{"compound": "NaLaHf2O6", "space_group": "#123", "method": "MACE-MPA-0+D3(BJ) (machine-learned potential)", "stiffness matrix element C44 [GPa]": 59.39, "VRH Poisson's ratio": 0.305, "speed of sound (longitudinal, polycrystalline) [km/s]": 6.175, "polycrystalline transverse sound velocity [km/s]": 3.270, "elastic Debye temperature θD [K]": 455.5}
{"compound": "TiTaNiAl9", "space_group": "Fmm2", "method": "PET-OMat-S (machine-learned potential)", "remark": "without LO-TO splitting", "ω_max(Γ) [cm⁻¹]": 376}
{"compound": "Nb3W4", "space_group": "#8", "system": "+3% shear strain between [010] and [001]", "method": "optB88-vdW", "remark": "doubtful: the differences between the cells may be largely numerical noise or rounding", "density of states N(E) averaged over approximately EF ± 0.2 eV [states/eV per atom]": 0.534}
{"compound": "Fe9NiPd2", "space_group": "#123", "method": "MACE-MPA-0 (machine-learned potential)", "GH [GPa]": 59.49, "Hill-averaged Young's modulus [GPa]": 160.6, "stiffness matrix element C11 [GPa]": 291.3, "stiffness matrix element C12 [GPa]": 74.58, "stiffness matrix element C13 [GPa]": 167.7, "stiffness matrix element C33 [GPa]": 198.1}
{"compound": "SnGePbSiO8", "space_group": "#44", "method": "r2SCAN", "calculated minimum direct energy gap [eV]": 1.213}
{"compound": "CaSn2ZnO4", "space_group": "#107", "method": "PBE+D3(BJ)", "calculated minimum direct energy gap [eV]": 1.799}
{"compound": "AuGa2", "space_group": "#225", "method": "PBEsol", "K0 [GPa]": 87}
{"compound": "AuIn", "space_group": "#156", "system": "-2% biaxial strain in the (0001) plane", "method": "PW91", "density of states N(E) averaged over approximately EF ± 0.4 eV [states/eV per atom]": 0.337}
{"compound": "MgCdTi4O8", "space_group": "F-43m", "method": "MACE-MPA-0 (machine-learned potential)", "GH [GPa]": 35.41, "Hill-averaged Young's modulus [GPa]": 98.81, "stiffness matrix element C11 [GPa]": 197.6, "stiffness matrix element C12 [GPa]": 136.6, "stiffness matrix element C44 [GPa]": 39.14, "VRH Poisson's ratio": 0.395}
{"compound": "Zr2NTe", "space_group": "Pmm2", "method": "PBE", "remark": "without LO-TO splitting", "ω_max(Γ) [cm⁻¹]": 343}
{"compound": "L12 Pd3Au", "space_group": "Pm-3m", "method": "LDA", "remark": "without LO-TO splitting", "ω_max(Γ) [cm⁻¹]": 228}
{"compound": "CdGeO3", "space_group": "#167", "system": "+1% biaxial strain in the (0001) plane", "method": "PBEsol", "calculated E_gap [eV]": 0.9}
{"compound": "CrTaO4", "space_group": "#65", "method": "PET-OMat-S (machine-learned potential)", "average volume per atom [Å³ per atom]": 11}
{"compound": "ordered MoSe1.5Te0.5", "space_group": "#156", "system": "+0.75% biaxial strain in the (0001) plane", "method": "LDA", "hole effective mass (harmonic mean over directions) [m_0]": 1.085, "E_strain [meV per atom]": 1.393, "average in-plane normal stress (+ tensile, − compressive) [GPa]": 1.586}
{"compound": "Rb3ScV2O8", "space_group": "P-3m1", "method": "PBE+U", "average volume per atom [Å³ per atom]": 17}
{"compound": "rock-salt NiO", "system": "-2% biaxial strain in the (001) plane", "method": "PBEsol", "remark": "not the ground state", "density of states N(E) averaged over approximately EF ± 0.2 eV [states/eV per atom]": 0.875, "mean magnitude of the group velocity on the Fermi surface [10⁵ m/s]": 3.693, "DOS spin polarization near EF [%]": -19.98, "maximum atom-resolved spin moment [μB]": 0.884, "E_strain [meV per atom]": 6.235, "average in-plane normal stress (+ tensile, − compressive) [GPa]": -5.880, "expt.": "unstrained NiO (rhombohedrally distorted rocksalt, antiferromagnetic, Fm-3m): ordered moment 1.9 μB (for Ni, 7.7 K, neutron powder diffraction)"}
{"compound": "Na5CoSO2", "space_group": "#123", "system": "-1% biaxial strain in the (001) plane", "method": "PBE", "net magnetic moment μ [μB per atom]": 0.2}
{"compound": "GaInAl2N4", "space_group": "P4/mmm", "system": "at 8 GPa", "method": "AM05", "calculated minimum direct energy gap [eV]": 2.545}
{"compound": "Ca2CuBiO4", "space_group": "P4/mmm", "method": "PBE", "formation energy from the elements [eV/atom]": -1.5}
{"compound": "ordered Cd0.8Hg0.2S", "space_group": "#119", "method": "MACE-MPA-0 (machine-learned potential)", "average volume per atom [Å³ per atom]": 26}
{"compound": "ordered W0.5Mo0.5N", "space_group": "#164", "system": "-1.5% uniaxial strain along [0001]", "method": "PW91", "density of states N(E) averaged over approximately EF ± 0.2 eV [states/eV per atom]": 0.438, "mean magnitude of the group velocity on the Fermi surface [10⁵ m/s]": 7.310}
{"compound": "PtCoGeSi", "space_group": "#6", "system": "-1.5% biaxial strain in the (100) plane", "method": "PET-OMAD-S (machine-learned potential)", "average volume per atom [Å³ per atom]": 13}
{"compound": "BaPbHf2O6", "space_group": "#25", "system": "+1.6% uniaxial strain along [001]", "method": "PBE", "calculated minimum direct energy gap [eV]": 3.548}
{"compound": "CuAu-ordered Ga0.5Al0.5As", "space_group": "#115", "method": "LDA", "cell parameter a [Å]": 3.983, "unit-cell edge length c [Å]": 5.624, "ρ_calc [g cm⁻³]": 4.589, "mean nearest-neighbour distance [Å]": 2.437, "shortest center-to-vertex distance in the Al coordination polyhedron [Å]": 2.439, "distance from Al to its farthest first-shell neighbor [Å]": 2.439}
{"compound": "Mo3WS8", "space_group": "Imm2", "system": "-1% biaxial strain in the (010) plane", "method": "PET-OMat-S+D3(BJ) (machine-learned potential)", "E_strain [meV per atom]": 2.937, "average in-plane normal stress (+ tensile, − compressive) [GPa]": -2.718}
{"compound": "Au5CuSn6", "space_group": "P-3m1", "method": "r2SCAN", "average volume per atom [Å³ per atom]": 22}
{"compound": "ZnSiPSb", "space_group": "#160", "system": "on the lattice of ZnSiPBi", "method": "PBE", "mean nearest-neighbour distance [Å]": 2.494, "average distance from the Sb site to its 4 nearest neighbors [Å]": 2.617}
{"compound": "CoAg3", "space_group": "#187", "system": "+2% biaxial strain in the (0001) plane", "method": "PBE", "density of states N(E) averaged over approximately EF ± 0.2 eV [states/eV per atom]": 0.748, "mean magnitude of the group velocity on the Fermi surface [10⁵ m/s]": 4.325, "DOS spin polarization near EF [%]": -58.94, "maximum atom-resolved spin moment [μB]": 1.873, "average in-plane normal stress (+ tensile, − compressive) [GPa]": 3.388}
{"compound": "Sc2Ge2O5", "space_group": "#164", "method": "LDA", "average electron effective mass [m_0]": 0.63}
{"compound": "Hg5S2Se2Te", "space_group": "#44", "system": "+3% shear strain between [010] and [100]", "method": "Stillinger-Weber (force field)", "E_strain [meV per atom]": 1.145, "shear stress [GPa]": 0.438}
{"compound": "alpha-NiS", "space_group": "P63/mmc", "system": "+2.4% biaxial strain in the (11-20) plane, other dimensions held", "method": "PET-OMat-S (machine-learned potential)", "remark": "without LO-TO splitting", "ω_max(Γ) [cm⁻¹]": 242, "expt.": "unstrained NiS (R3m): highest zone-centre phonon 370 cm⁻¹ (Raman)"}
{"compound": "ordered Sn0.5Ge0.5Se", "space_group": "#31", "method": "GW (G0W0 from PBE)", "calculated minimum direct energy gap [eV]": 1.095}